First-principles data

In experiments on unstrained ZnSe (F-43m), the band gap is 2.8 eV (bulk). With HSEsol, we obtain for zinc-blende ZnSe (space group F-43m) (+1% biaxial strain in the (111) plane) a calculated bandgap energy of 2.3 eV.
As measured, CuInSe2 (I-42d) has a band gap of 1.0 eV (chalcopyrite, 298 K). Calculations on chalcopyrite CuInSe2 (space group I-42d) with LDA yield a calculated bandgap energy of 0.0 eV.
As measured, BAs (cubic (zinc blende), F-43m) has a band gap of 1.82 eV (single crystal, 300 K, UV-visible absorption). Calculations on BAs (space group Fmm2) with HSE06 yield a calculated bandgap energy of 0.4 eV.
With optB88-vdW, we obtain for B2NP (space group P-4m2) (+1.5% strain applied along the [001] axis) a calculated bandgap energy of 0.8 eV.
Calculations on dipotassium selenide (K2Se) (space group Fm-3m) (in the K2S lattice) with HSE06@PBE yield a calculated bandgap energy of 3.3 eV.
With PBEsol0, we obtain for rubidium azide (RbN3) (space group P4/mmm) (under biaxial strain of -1.5% in the (100) plane) a calculated bandgap energy of 5.7 eV.
With PBE+D3(BJ), we obtain for LiAlSi (space group P4/nmm) a calculated bandgap energy of 0.0 eV.
Calculations on BeZnS2 (space group P3m1) (+3% (0001) biaxial strain, out-of-plane dimension fixed) with GW (G₀W₀@PBE) yield a calculated bandgap energy of 4.5 eV.
In the lab, AlP (F-43m) shows a band gap of 2.45 eV (300 K). Calculations on zinc-blende aluminum monophosphide (space group F-43m) with HSE06@PBE yield a calculated bandgap energy of 2.3 eV.
In experiments on unstrained ZnO (zinc blende, F-43m), the band gap is 3.27 eV. Calculations on B3 zinc monoxide (under biaxial strain of +1.5% in the (001) plane) with GW (G₀W₀@PBE) yield a calculated bandgap energy of 1.7 eV.
With HSE06@PBE, we obtain for MgZn2Te3 (space group I-4m2) a calculated bandgap energy of 2.4 eV.
Calculations on SrMg2N2 (space group P-3m1) with PBEsol yield a calculated bandgap energy of 1.8 eV.
Calculations on titanium monosulphide (TiS) (space group P-6m2) with revTPSS yield a calculated bandgap energy of 0.0 eV.
When PbCl2 (orthorhombic, Pnma) is measured, the band gap is 4.88 eV (298 K). With HSE06@PBE, we obtain for PbCl2 (space group Fm-3m) a calculated bandgap energy of 4.3 eV.
When CaS (Fm-3m) is measured, the band gap is 4.43 eV. With GW (G₀W₀@PBE), we obtain for rock-salt calcium monosulfide a calculated bandgap energy of 4.1 eV.
Calculations on CuAgO (space group Cmme) with RPBE yield a calculated bandgap energy of 0.3 eV.
Calculations on L11 PtCu (space group R-3m) (+4.5% strain applied along the [0001] axis) with PBE yield a calculated bandgap energy of 0.0 eV.
In the lab, unstrained C (diamond, Fd-3m) shows a band gap of 5.33 eV (indirect). With r2SCAN, we obtain for carbon (C) (space group Fd-3m) (under biaxial strain of +0.8% in the (001) plane) a calculated bandgap energy of 4.0 eV.
Calculations on BaMgS2 (space group P4/mmm) with PBE0@PBE yield a calculated bandgap energy of 2.5 eV.
Measurements on BeS (F-43m) find a band gap of 5.5 eV. With r²SCAN0, we obtain for zinc-blende BeS (space group F-43m) a calculated bandgap energy of 5.0 eV.
Experiment gives MgGeN2 (Pna21) a band gap of 4.28 eV (film, optical transmittance). With PW91, we obtain for magnesium germanium nitride (MgGeN2) (space group R-3m) a calculated bandgap energy of 2.2 eV.
With GW (G₀W₀@PBE), we obtain for half-Heusler titanium nickel stannide (at 7.5 GPa) a calculated bandgap energy of 0.7 eV.
In experiments on LiGaO2 (Pna21), the band gap is 5.6 eV (powder, optical band gap). With r2SCAN, we obtain for lithium metagallate (LiGaO2) (space group I41/amd) a calculated bandgap energy of 4.2 eV.
Experimentally, Cd0.5Ca0.5O (alloy, Fm-3m) has an optical gap of 2.83 eV. With LAK, we obtain for CaCdO2 (space group P4/mmm) a calculated bandgap energy of 1.3 eV.
Calculations on CuAu-ordered GaAlN2 (space group P-4m2) with GW (G₀W₀@PBE) yield a calculated bandgap energy of 4.3 eV.
With HSE06@PBE, we obtain for InAlPAs (space group P3m1) a calculated bandgap energy of 2.0 eV.
Calculations on ordered Mg0.5Hg0.5S (space group P-4m2) (-3% strain applied along the [001] axis) with GW (G₀W₀@PBE) yield a calculated bandgap energy of 2.0 eV.
With HSE06@PBE, we obtain for hexagonal lanthanum oxysulphide (space group P-3m1) (under biaxial strain of +0.8% in the (0001) plane) a calculated bandgap energy of 4.4 eV.
With HSE06@PBE, we obtain for LiAgIn2Te4 (space group I-4) a calculated bandgap energy of 1.6 eV.
Calculations on rock-salt MgS (space group Fm-3m) (+3% uniaxial strain along [110], other dimensions held) with HSE06@PBE yield a calculated bandgap energy of 3.6 eV.
Calculations on YNi2P2 (space group I4/mmm) with PBE yield a calculated bandgap energy of 0.0 eV.
Experiment gives MoWC2 (hexagonal, P-6m2) a band gap of 0 eV (a metal, no gap). Calculations on MoWC2 (space group R-3m) with LDA yield a calculated bandgap energy of 0.0 eV.